Simulation summary

Formula, Space group, Case, Method, Cell volume per atom [Å³ per atom], expt.
Cs2SnI6 double perovskite, -, -, N12, 46.8, "volume 43.67 Å³/atom (293 K, diffraction)"
Pb2Mg2SSe3, P4mm, +1.5% biaxial strain in the (110) plane, DFT-r2SCAN, 25.4, -
Pt2CoNiAl6, Pm, biaxially strained by +3% in the (001) plane, PET-OMat-S (machine-learned potential), 15.6, -
NbCu2Al, P4/mmm, -, AM05, 13.5, -